Simulation summary

WC predicts that Fe3PO7 [R3m, no. 160] (on the lattice of Ni3PO7) has an electronic density of states near the Fermi level (within about 0.4 eV) of 0.511 states/eV per atom, a DOS spin polarization near EF of -5.58 % and a highest spin moment of any atom of 3.960 μ_B. When Fe3PO7 (R3m) is measured, the ordered moment is 4.14 μB (for Fe, at 4.5 K, by neutron diffraction, on a powder).
MS0 predicts that CoPt3 [C2/m] (spins parallel) has an electronic density of states near the Fermi level (within about 0.4 eV) of 0.844 states/eV per atom, a DOS spin polarization near EF of -7.54 % and a highest spin moment of any atom of 2.242 μ_B. In the lab, CoPt3 (Pm-3m) shows an ordered moment of 1.64 μB (for Co, polarized neutron diffraction).
TPSS gives Sn6Ge7Pb3 [Pm, no. 6] an electronic density of states near the Fermi level (within about 0.4 eV) of 0.205 states/eV per atom.
vdW-DF-cx predicts that Y4CoRhPd [P2/m] has an electronic density of states near the Fermi level (within about 0.4 eV) of 0.613 states/eV per atom.
r2SCAN meta-GGA gives ZrCd2 [I41/amd, no. 141] (-2.25% biaxial strain in the (001) plane, other dimensions held) an electronic density of states near the Fermi level (within about 0.4 eV) of 0.826 states/eV per atom, a strain-induced change in total energy of 14.74 meV atom⁻¹ and an average of the two in-plane principal stresses (tension taken as positive) of -4.765 GPa.
vdW-DF2 predicts that PdCo2PtGe2 [Amm2, no. 38] (at 3 GPa) has an electronic density of states near the Fermi level (within about 0.4 eV) of 0.685 states/eV per atom and a highest spin moment of any atom of 1.093 μ_B.
DFT (PBEsol) predicts that Ru2NiCuAl2 [P4mm] (-1% uniaxial strain along [100]) has an electronic density of states near the Fermi level (within about 0.4 eV) of 0.850 states/eV per atom, a strain-induced change in total energy of 0.535 meV atom⁻¹ and a σ_uniaxial (tensile > 0) of -1.459 GPa.
BLYP gives BaAu2 [Cmmm, no. 65] an electronic density of states near the Fermi level (within about 0.4 eV) of 0.368 states/eV per atom, a Voigt–Reuss–Hill shear modulus of 16.57 GPa, a Hill Young's modulus EH of 44.32 GPa, a VRH Poisson's ratio of 0.337, a longitudinal sound speed in the polycrystalline material of 2.683 km/s and a polycrystalline shear wave velocity of 1.330 km/s.
vdW-DF2 gives VMoS4 [C2/m] an electronic density of states near the Fermi level (within about 0.4 eV) of 0.595 states/eV per atom.
DFT (PBEsol) predicts that Sn2Si4C3Ge3 [Pmm2] has an electronic density of states near the Fermi level (within about 0.4 eV) of 0.075 states/eV per atom.
r2SCAN meta-GGA predicts that Ta4Co3Ir3Al6 [C2, no. 5] has an electronic density of states near the Fermi level (within about 0.4 eV) of 0.561 states/eV per atom, a DOS spin polarization near EF of -12.51 %, a highest spin moment of any atom of 1.684 μ_B and a total energy minus that of the Fmm2 configuration in which 75% of pairs are unlike of -7.221 meV atom⁻¹.
DFT (PBEsol) predicts that Sr2Fe3O3S2 [Pbam, no. 55] has an electronic density of states near the Fermi level (within about 0.4 eV) of 0.547 states/eV per atom, a DOS spin polarization near EF of -43.69 % and a highest spin moment of any atom of 3.197 μ_B. As measured, it has an ordered moment of 3.75 μB (for Fe, 2 K, neutron powder diffraction).